Simulation summary

AgCu2Ge (#6) was studied in DFT (LDA), where its calculated electronic band gap equals 0.00 eV.
SnGeC14 (#115) (-0.5% (001) biaxial strain) was studied in DFT-HSE06, where its calculated electronic band gap equals 2.66 eV.
Within HSE06@PBE, HfZrO4 (#115) (+1% uniaxial deformation along [110]) is found to have a calculated electronic band gap of 6.20 eV.
Within DFT-PBEsol, NbVP2 (#44) (-3% (001) biaxial strain) is found to have a calculated electronic band gap of 0.00 eV.
Within rSCAN, SnGe2 (#156) is found to have a calculated electronic band gap of 0.00 eV.
monoclinic wolframite ScNbO4 was studied in DFT-PBE, where its calculated electronic band gap equals 3.58 eV. Measurements on ScNbO4 (P2/c) find a band gap of 4.8 eV (monoclinic wolframite-type, powder, UV-vis diffuse reflectance).
Within DFT-PBEsol, InGa2P3 (I-4m2) (-2.4% uniaxial strain along [100]) is found to have a calculated electronic band gap of 1.07 eV.
Within DFT-PBEsol, AlAg (#65) is found to have a calculated electronic band gap of 0.00 eV.
Within HSE03, a nanosheet of SnGePCl (under an in-plane biaxial strain of +0.75%) is found to have a calculated electronic band gap of 1.49 eV.
Li2TaNbO6 (#146) (+2.4% equibiaxial strain in (0001), other strain components zero) was studied in AM05, where its calculated electronic band gap equals 3.27 eV.
Within GLLB-SC, Cd3MgS3Se (#156) is found to have a calculated electronic band gap of 2.70 eV.
SnGeSeTe (#160) (+1% (11-20) biaxial strain) was studied in PBE0@PBE, where its calculated electronic band gap equals 1.06 eV.
Within r2SCAN+D3(BJ), In2Ga3AlP6 (#8) (9 GPa) is found to have a calculated electronic band gap of 0.00 eV.
Within DFT-PBE, α-TeO2 (P41212) is found to have a calculated electronic band gap of 2.38 eV. In experiments on TeO2 (P41212), the optical gap is 3.75 eV (α).
Within DFT-PBEsol, TiNiP2S6 (#5) is found to have a calculated electronic band gap of 0.37 eV.
MnSbS3 (#148) (-2.4% (0001) biaxial strain) was studied in rVV10, where its calculated electronic band gap equals 0.44 eV.
Within DFT-PBE, BaInAs (#156) is found to have a calculated electronic band gap of 0.55 eV.
SnGe3Se2S2 (#6) was studied in DFT-PBEsol, where its calculated electronic band gap equals 0.70 eV.
Al3As2Sb (#119) (+2% (001) biaxial strain) was studied in B3LYP, where its calculated electronic band gap equals 2.25 eV.
Sn6Ge2SSe5Te2 (#6) was studied in GLLB-SC, where its calculated electronic band gap equals 1.25 eV.
Within DFT-HSE06, Ge2BiSbTe5 (#8) (-2.25% equibiaxial strain in (001), other strain components zero) is found to have a calculated electronic band gap of 0.28 eV.
Within DFT-PBEsol, K4PBr (#166) (at the lattice parameters of K4PCl) is found to have a calculated electronic band gap of 0.00 eV.
CdSnSeTe (#25) was studied in PBE+D3, where its calculated electronic band gap equals 0.00 eV.
Within PBE0+D3(BJ)-ATM, Ga4P3Sb (Cm) is found to have a calculated electronic band gap of 1.77 eV.
IrIn (#221) was studied in AM05, where its calculated electronic band gap equals 0.00 eV.
pyrite CuS2 (-3% strain along [111], no Poisson relaxation) was studied in DFT-PBEsol, where its calculated electronic band gap equals 0.00 eV. In experiments on unstrained CuS2 (Pa-3), the band gap is 0 eV (a metal, no gap).
Within DFT-PBE, 3C-SiC (F-43m) (+1.2% shear strain between [001] and [110]) is found to have a calculated electronic band gap of 1.31 eV. Experiment gives unstrained SiC (3C, F-43m) a band gap of 2.3 eV (indirect).
InScAsCl (#160) (2 GPa) was studied in r2SCAN+rVV10, where its calculated electronic band gap equals 1.32 eV.
Within DFT-PBE, VReIr6 (P-6m2) is found to have a calculated electronic band gap of 0.00 eV.
KLiBr3 (R-3c) was studied in PBE+D4, where its calculated electronic band gap equals 0.00 eV.
Within DFT (LDA), Mo2S3Se (#156) (+3.6% shear, axes [11-20] and [0001]) is found to have a calculated electronic band gap of 0.64 eV. Measurements on Mo2S3Se (alloy, P63/mmc) find an optical gap of 1.79 eV (1 layer, photoluminescence).
Within DFT-HSE06, TlGaPAs (#25) (+1% uniaxial deformation along [001]) (remark: doubtful: the step to a band edge, which was taken from another method's bands, may not hold here) is found to have a calculated electronic band gap of 0.00 eV.